{"formula": "Pd2Ga", "sg": "Pnma", "case": "(010) surface, 6.2 Å film", "xc": "DFT-PBE", "work function [eV]": 4.6}
{"formula": "3R graphite (carbon)", "case": "nanosheet, 3-layer", "xc": "DFT-HSE06", "remark": "doubtful: the step to a band edge, which was taken from another method's bands, may not hold here", "work function [eV]": 4.4, "measured": "C (monolayer graphene, P63/mmc): work function 4.62 eV (monolayer, photoemission low kinetic energy cutoff)"}
{"formula": "Pd4Co2Si3 (010)", "sg": "Amm2", "case": "thickness t = 20.6 Å", "xc": "DFT-PBE", "work function [eV]": 4.6}
{"formula": "CaZrAl2Pb2 (100)", "sg": "I4mm", "case": "thickness t = 4.3 Å", "xc": "DFT-PBEsol", "work function [eV]": 3.5}
{"formula": "3R-niobium disulphide", "sg": "R3m", "case": "nanosheet, 1-layer-thick film", "xc": "PBE+D3(BJ)", "work function [eV]": 6.0}
{"formula": "PdAuSn8", "case": "slab cut parallel to the (010) plane, slab thickness of about 12 Å, indexed in the ordered cell, Sn atoms nearest the surface replaced with In", "xc": "DFT-PBE", "work function [eV]": 4.0}
{"formula": "1T-TiTe2", "sg": "P-3m1", "case": "sheet, 3 layers", "xc": "DFT-r2SCAN", "work function [eV]": 5.0, "measured": "TiTe2 (1T-CdI2 type, P-3m1): work function 5.5 eV ((001) face, very-low-energy electron diffraction)"}
{"formula": "titanium mononitride (110)", "case": "thickness t = 6.0 Å", "xc": "DFT-PBE", "work function [eV]": 3.3, "measured": "TiN (Fm-3m): work function 4.7 eV"}
{"formula": "Li2AgIn (110)", "sg": "F-43m", "case": "thickness t = 4.6 Å", "xc": "DFT-PBEsol", "work function [eV]": 3.5}
{"formula": "PtPb4 (001)", "sg": "Ccce", "case": "thickness t = 13.3 Å", "xc": "DFT-PBEsol", "work function [eV]": 3.9}
{"formula": "vanadium-gallium (010)", "sg": "Cmmm", "case": "thickness t = 8.3 Å", "xc": "r2SCAN+rVV10", "work function [eV]": 4.7}
{"formula": "NbMoN2 (11-20)", "sg": "P-6m2", "case": "thickness t = 7.2 Å", "xc": "DFT-PBE", "work function [eV]": 3.8}
{"formula": "BiVS2Se2", "sg": "Pm", "case": "nanosheet, 2-layer", "xc": "SCAN", "work function [eV]": 5.6}
{"formula": "Au", "sg": "Fm-3m", "case": "(111) surface, 21.2 Å film", "xc": "WC", "work function [eV]": 5.3, "measured": "work function 5.31 eV ((111) face)"}
{"formula": "CaAg (010)", "sg": "Cmcm", "case": "thickness t = 5.7 Å", "xc": "DFT-r2SCAN", "work function [eV]": 2.7}
{"formula": "indium bismuthide", "case": "slab cut parallel to the (100) plane, with a thickness of about 12 Å", "xc": "DFT-PBE", "work function [eV]": 4.0}